rVV10+U run on YLuAl2O6 (space group I-42m) finished: volume = 10.3 Å³ per atom
AM05 run on RuFe (space group P4/nmm) finished: volume = 12.0 Å³ per atom
SevenNet-l3i5+D3(BJ) (machine-learned potential) run on strontium zirconate (SrZrO3) (space group Amm2) finished: volume = 14.6 Å³ per atom; vs measured: SrZrO3 (Pnma): volume = 13.79 Å³/atom (diffraction)
DFT-PBE run on Zn3Hg2S3Se2 (space group R3m) finished: volume = 24.1 Å³ per atom